First-principles data

DFT (r2SCAN) run on Nb2WAl [Fm-3m, #225] finished: density of states within about 0.2 eV of the Fermi level = 1.063 states/eV per atom, mean Fermi velocity = 2.832 10⁵ m/s, Drude plasma energy (mean over directions) = 4.432 eV, resistivity times mean free path, ρλ (mean over directions) = 8.650 10⁻¹⁶ Ω m²
DFT (r2SCAN) run on TaVGe2Si2 [C2/m, #12] finished: density of states within about 0.2 eV of the Fermi level = 0.327 states/eV per atom, Drude plasma energy (mean over directions) = 5.090 eV, resistivity times mean free path, ρλ (mean over directions) = 13.23 10⁻¹⁶ Ω m²
optB88-vdW run on Cu3Te2 [P4mm, #99], cell parameters taken from Ag3Te2 (remark: doubtful: a control may not isolate what it is meant to, or may not be quite as described) finished: density of states within about 0.2 eV of the Fermi level = 0.531 states/eV per atom
hybrid DFT (HSE06) run on iron monosilicide (FeSi) [Pm-3m, #221], -2% (110) biaxial strain (remark: doubtful: the average over energy may be far from the value at the Fermi level itself, and can even change the other way) finished: density of states within about 0.2 eV of the Fermi level = 0.063 states/eV per atom
HISS run on cesium (Cs) [R-3m, #166] finished: density of states within about 0.2 eV of the Fermi level = 1.103 states/eV per atom, mean Fermi velocity = 6.219 10⁵ m/s
hybrid DFT (HSE06) run on V5Ni [P2/m] finished: density of states within about 0.2 eV of the Fermi level = 0.805 states/eV per atom
OFR2 run on NbIr3 [Pm-3m, #221], uniaxial strain ε = +3% along [111] finished: density of states within about 0.2 eV of the Fermi level = 0.398 states/eV per atom, mean Fermi velocity = 6.059 10⁵ m/s, energy relative to the unstrained cell = 23.81 meV/atom, uniaxial stress, positive in tension = 17.12 GPa
DFT (r2SCAN) run on LiNiAl2 [Fm-3m, #225], cell parameters taken from LiPtAl2 finished: density of states within about 0.2 eV of the Fermi level = 0.260 states/eV per atom, mean Fermi velocity = 9.296 10⁵ m/s, largest spin moment on one atom = 0.000 μB, Drude plasma energy (mean over directions) = 6.657 eV, resistivity times mean free path, ρλ (mean over directions) = 10.67 10⁻¹⁶ Ω m²
HISS run on Pd4Ag [R-3m] finished: density of states within about 0.2 eV of the Fermi level = 0.913 states/eV per atom
WC run on NbIr2Al [Fm-3m, #225] finished: density of states within about 0.2 eV of the Fermi level = 1.442 states/eV per atom, mean Fermi velocity = 2.301 10⁵ m/s
DFT (PBEsol) run on Ga3AlN3Sb [Amm2, #38] finished: density of states within about 0.2 eV of the Fermi level = 0.156 states/eV per atom, shear modulus (Hill average) = 52.97 GPa, Young's modulus (Hill average) = 136.2 GPa, Poisson's ratio (Hill average) = 0.286, longitudinal speed of sound in a polycrystal = 5.569 km/s, transverse speed of sound in a polycrystal = 3.048 km/s
DFT (LDA) run on GaAl3N3As [Cm, #8], under an applied pressure of 2 GPa finished: density of states within about 0.2 eV of the Fermi level = 0.091 states/eV per atom
hybrid DFT (HSE06) run on Sc4PAs3 [Cmmm, #65], +3% uniaxial deformation along [010], cell otherwise fixed finished: density of states within about 0.2 eV of the Fermi level = 0.077 states/eV per atom, energy relative to the unstrained cell = 10.42 meV/atom, uniaxial stress, positive in tension = 5.257 GPa
DFT (PBEsol) run on BaAg5 [P6/mmm] finished: density of states within about 0.2 eV of the Fermi level = 0.491 states/eV per atom, Drude plasma energy (mean over directions) = 5.006 eV, Drude plasma energy (in the basal plane) = 3.803 eV, Drude plasma energy (along c) = 6.801 eV, resistivity times mean free path, ρλ (mean over directions) = 13.77 10⁻¹⁶ Ω m², resistivity times mean free path, ρλ (in the basal plane) = 18.59 10⁻¹⁶ Ω m²
r2SCAN+SOC run on Ta2NbWCu2 [Cmmm], on the lattice of Ta2NbWRu2 finished: density of states within about 0.2 eV of the Fermi level = 0.606 states/eV per atom
DFT (LDA) run on Hf2WSe2Te4 [P3m1, #156] finished: density of states within about 0.2 eV of the Fermi level = 0.278 states/eV per atom
hybrid DFT (HSE06) run on MgZr2Au [P4mm, #99] finished: density of states within about 0.2 eV of the Fermi level = 0.297 states/eV per atom, mean Fermi velocity = 6.119 10⁵ m/s
DFT (r2SCAN) run on V5RuGe2 [P-4m2] finished: density of states within about 0.2 eV of the Fermi level = 0.506 states/eV per atom
DFT (PBEsol) run on HfZr4Cu [P4/mmm, #123] finished: density of states within about 0.2 eV of the Fermi level = 1.106 states/eV per atom, shear modulus (Hill average) = 37.74 GPa, Young's modulus (Hill average) = 101.3 GPa, elastic constant C11 = 161.8 GPa, elastic constant C12 = 56.68 GPa, elastic constant C13 = 97.25 GPa
hybrid DFT (HSE06) run on LuIr2 [Fd-3m] finished: density of states within about 0.2 eV of the Fermi level = 0.445 states/eV per atom
DFT (PBEsol) run on AuCu3Hg4 [P4/mmm, #123], cell parameters taken from AuCu3Zn4 finished: density of states within about 0.2 eV of the Fermi level = 0.226 states/eV per atom
DFT (PBEsol) run on rhombohedral lanthanum ferrite [R-3c, #167], under an applied pressure of 2.5 GPa finished: density of states within about 0.2 eV of the Fermi level = 0.551 states/eV per atom, spin polarisation near the Fermi level = -60.41 %, largest spin moment on one atom = 2.401 μB [measured: LaFeO3 (orthorhombic perovskite, Pnma) at ambient pressure: ordered moment = 4.6 μB (for Fe)]
TM run on NbRu [Pmmn, #59] finished: density of states within about 0.2 eV of the Fermi level = 1.337 states/eV per atom, mean Fermi velocity = 3.419 10⁵ m/s
vdW-DF run on LaAuSn [P63mc] (remark: doubtful: the average over energy may be far from the value at the Fermi level itself, and can even change the other way) finished: density of states within about 0.2 eV of the Fermi level = 0.269 states/eV per atom
DFT (LDA) run on Nb2Ru [P-3m1], at 4 GPa finished: density of states within about 0.2 eV of the Fermi level = 0.492 states/eV per atom
SCAN+rVV10 run on MnAu2Ga [Fm-3m] finished: density of states within about 0.2 eV of the Fermi level = 0.359 states/eV per atom, mean Fermi velocity = 9.573 10⁵ m/s, spin polarisation near the Fermi level = -21.19 %, largest spin moment on one atom = 4.121 μB
optB88-vdW run on ZrWSe3Te [P3m1, #156], under an applied pressure of 4 GPa finished: density of states within about 0.2 eV of the Fermi level = 0.497 states/eV per atom
LDA (VWN) run on BaNi3Li2 [P6/mmm] finished: density of states within about 0.2 eV of the Fermi level = 0.462 states/eV per atom
r2SCAN+SOC run on Zr2WGe2Si4 [C222, #21] finished: density of states within about 0.2 eV of the Fermi level = 0.236 states/eV per atom
TM run on ScGeSb [P4/nmm] finished: density of states within about 0.2 eV of the Fermi level = 0.603 states/eV per atom
DFT (LDA) run on SnCu [Cmcm, #63] finished: density of states within about 0.2 eV of the Fermi level = 0.344 states/eV per atom, mean Fermi velocity = 10.86 10⁵ m/s
DFT (r2SCAN) run on Sc3BC3 [P4/mmm, #123] finished: density of states within about 0.2 eV of the Fermi level = 0.262 states/eV per atom